Calculated properties

With BEEF-vdW, we obtain for Zr2CN (#141) a D(E) averaged from about 0.2 eV below to about 0.2 eV above E_F of 0.245 states/eV per atom.
Calculations on Ca2MgS3 (calcium magnesium sulfide) (#71) with rev-vdW-DF2 yield a theoretical smallest direct gap of 3.155 eV.
With DFT-r2SCAN, we obtain for Cd5HgSe6 (cadmium mercury selenide) (#156) a volume per atom of 29.0 Å^3/atom.
Calculations on ordered Ba0.5Ca0.5 (#221) with DFT-r2SCAN yield an elastic modulus C44 of 10.75 GPa and a ν (Hill average) of 0.342.
With optPBE-vdW, we obtain for LaSiAl (#194) a formation energy from the elements of -0.68 eV/atom.
Calculations on MgCsRbBrCl3 (#107) with DFT-HSE06 yield a volume per atom of 32.1 Å^3/atom.
Calculations on TaVAl intermetallic (#74) with DFT (LDA) yield a D(E) averaged from about 0.4 eV below to about 0.4 eV above E_F of 0.845 states/eV per atom.
Calculations on Sn2GeS3Se3 (#156) with PET-OMat-S+D3(BJ) (machine-learned potential) yield a formation energy from the elements of -0.36 eV/atom.
With DFT-r2SCAN, we obtain for WFe2Ni (P4/mmm) (at 2.5 GPa) a volumetric change of -1.059 %.
Calculations on GaIn2Te2Se (#164) (-1.5% biaxial strain in the (11-20) plane) with DFT-PBEsol yield a volume per atom of 25.6 Å^3/atom.
With DFT (LDA), we obtain for CsAg3Br4 (cesium silver bromide) (#221) (remark: doubtful: the cell and its end members may not have kept one structure) a mixing enthalpy with respect to Fm-3m AgBr and Fm-3m CsBr of 302.1 meV per atom.
Calculations on Ag5Y intermetallic (#123) with MACE-MPA-0 (machine-learned potential) yield a modulus of rigidity (Hill average) of 24.11 GPa, an isotropic Young's modulus in the Voigt–Reuss–Hill (VRH) scheme of 65.12 GPa, an elastic modulus C11 of 92.29 GPa, an elastic modulus C12 of 73.57 GPa, an elastic modulus C13 of 61.71 GPa and an elastic modulus C33 of 81.42 GPa.
Calculations on Ti4CuZn intermetallic (#123) with optB88-vdW yield a D(E) averaged from about 0.2 eV below to about 0.2 eV above E_F of 0.957 states/eV per atom.
With DFT-r2SCAN, we obtain for KCuS (P-6m2) a lowest optical-branch frequency at the BZ center (negative for an imaginary mode) of 115.7 cm-1, a κ_ph(300 K) perpendicular to the c axis of 5.239 W m⁻¹ K⁻¹ and a κ_L along the c axis at room temperature of 2.308 W m⁻¹ K⁻¹.
Calculations on Zr6PdIn intermetallic (#200) with HSE12 yield a ν (Hill average) of 0.320, a polycrystalline longitudinal sound velocity of 4.804 km/s, a transverse acoustic velocity v_T in polycrystalline form of 2.471 km/s and an elastic Debye temperature θ_D of 296.6 K.
With rMS-RPBEl, we obtain for ScPdCuGe2 (scandium palladium copper germanide) (#119) (-1.2% biaxial strain in the (001) plane) a volume per atom of 16.3 Å^3/atom.
Calculations on antiperovskite Ca3SnO (Pm-3m) (-0.75% biaxial strain in the (111) plane) with DFT-r2SCAN yield an E_strain of 1.195 meV per atom and a direction-averaged in-plane stress σ_ip (positive for tension) of -1.161 GPa.
Calculations on Ti4Ru3Ag intermetallic (#47) with DFT-r2SCAN yield a calculated density of 8.333 g cm⁻³, an average nearest-neighbour interatomic distance of 2.649 angstrom, a cell length a of 3.090 angstrom, a lattice parameter b of 4.431 angstrom, a unit cell dimension c of 8.769 angstrom and an average nearest-neighbor distance at the 8-coordinate Ag site of 2.734 angstrom.
With DFT-r2SCAN, we obtain for Mg2HgZnSe4 (magnesium mercury zinc selenide) (#160) a volume per atom of 26.2 Å^3/atom.
Calculations on BeCa3N2O (#123) with DFT-r2SCAN yield a calculated density of 2.890 g cm⁻³, an average nearest-neighbour interatomic distance of 1.994 angstrom, a cell length a of 3.504 angstrom, a unit cell dimension c of 8.110 angstrom and a mean radius of the first coordination shell around the calcium site of 2.465 angstrom.
Calculations on La3SbBi2 (P-3m1) with DFT (LDA) yield a lowest optical-branch frequency at the BZ center (negative for an imaginary mode) of 65.38 cm-1.
Calculations on CaMgGe (F-43m) with DFT (LDA) yield a hole effective mass (harmonic mean over directions) of 1.073 m_e.
Calculations on SnIr3Ti3Li3Si2 (#44) with AM05 yield a volume per atom of 13.7 Å^3/atom.
With DFT-HSE06, we obtain for Fe2PdAl3 (P-3m1) (remark: doubtful: a missing or small moment may come from starting with too little spin, or none) a volume per atom of 12.2 Å^3/atom.
Measurements on ScCuO2 (P63/mmc) find a volume of 12.77 Å³/atom (100 K, diffraction). With SevenNet-l3i5 (machine-learned potential), we obtain for ScCuO2 (scandium copper oxide) (#12) a volume per atom of 13.0 Å^3/atom.
With DFT-HSE06, we obtain for MnFe5 intermetallic (#216) (at 5 GPa) a theoretical energy band gap of 0.00 eV.
With DFT-HSE06, we obtain for ScAu4Zn3 intermetallic (#123) a D(E) averaged from about 0.2 eV below to about 0.2 eV above E_F of 0.288 states/eV per atom.
Calculations on Cd2Ge2P3Sb (C2) with DFT (LDA) yield a volume per atom of 23.5 Å^3/atom.
With DFT-PBEsol, we obtain for LiAgIn2Se2S2 (C2) a B_0 of 44 GPa.
Calculations on Cu2AuBiSe4 (copper gold bismuth selenide) (#121) with r2SCAN+rVV10 yield a D(E) averaged from about 0.4 eV below to about 0.4 eV above E_F of 0.578 states/eV per atom.
Calculations on FeAlB2O6 (#148) with DFT-PBEsol (remark: not the ground state) yield an elastic modulus C44 of 92.41 GPa, a highest spin moment of any atom of 3.988 μ_B, a ν (Hill average) of 0.263, a polycrystalline longitudinal sound velocity of 9.424 km/s, a transverse acoustic velocity v_T in polycrystalline form of 5.347 km/s and an elastic Debye temperature θ_D of 868.8 K.
With DFT (LDA), we obtain for FeCo2In2Ga2 intermetallic (#69) (remark: doubtful: it includes the strain energy of another functional's geometry) a mixing enthalpy with respect to I4/mmm FeCo2In4 and I4/mmm FeCo2Ga4 of 74.98 meV per atom.